Calculated properties

r2SCAN predicts that the BaSrLaBiO₆(11̄2) surface in P1̄ has a surface energy of 0.9 J m-2. r2SCAN+rVV10 predicts that Ni₈Zn in P3̄1m has a cell volume per atom of 11 Å³ per atom. r2SCAN predicts that Ho₂Ni₃Ga₅ in Cmc2₁ has a density ρ of 8.89 g/cm^3, a formation energy ΔEcp relative to the most competing phases of 48 meV per atom and a Fermi-level density of states of 0.42 per eV per atom. PBEsol predicts that In₂AsSe in P4/mmm has a shear modulus of 37 GPa and a tensile modulus of 93 GPa. r2SCAN gives Mg₂TiRh₃ in P3̄m1 a net transport spin polarization along the majority-spin direction of 0.00 %, a smallest principal plasma frequency of 4.52 eV, a largest principal value of the plasma frequency tensor of 4.90 eV, a ρλ figure of merit of 13.5 10⁻¹⁶ Ω m², a (ρλ)_min (best transport axis) of 12.9 10⁻¹⁶ Ω m² and a (ρλ)_max (worst axis) of 14.8 10⁻¹⁶ Ω m². HSE06 predicts that rock-salt PbTe in Fm-3m has a computed min. direct gap of 1.15 eV and a computed band gap in the presence of spin-orbit coupling of 0.19 eV. As measured, it has a smallest direct gap of 0.32 eV (rocksalt, 300 K, direct) and a band gap of 0.19 eV (rock salt, 4 K, earlier experiment). r2SCAN predicts that orthorhombic Al₂Mo₃O₁₂ has a cell volume per atom of 15 Å³ per atom. r2SCANh gives NaInSe2 in R-3m a computed min. direct gap of 2.29 eV, a computed band gap in the presence of spin-orbit coupling of 1.98 eV, a density ρ of 5.12 g/cm^3 and a formation energy ΔEcp relative to the most competing phases of -42 meV per atom. r2SCAN+rVV10 gives Cd₂Sn₂Sb₃P in C2 a cell volume per atom of 32 Å³ per atom. HSE06 gives Ag2ZnSnTe4 in I-4 a computed min. direct gap of 0.90 eV, a computed band gap in the presence of spin-orbit coupling of 0.67 eV, a density ρ of 5.83 g/cm^3 and a formation energy ΔEcp relative to the most competing phases of -13 meV per atom. r2SCAN predicts that Cu₁₅Sn₄ in I4̄3d has a total magnetic moment per atom of 0.0 μ_B/atom. r2SCAN+rVV10 gives RaErAuSe₃ in Cmcm (remark: 4f moments left out) a total magnetic moment per atom of 0.0 μ_B/atom. r2SCAN predicts that the (001) surface of Sr2GaSnN in P21/m has a vacuum work function of 2.5 eV. r2SCAN predicts that CaNi₅Si₃ in Cmcm has a cell volume per atom of 14 Å³ per atom. HSE06 predicts that CaLa2Te4 in I-42d has a computed bandgap of 1.8 eV. r2SCAN gives LaRhAs in I4₁md a compression modulus of 113 GPa.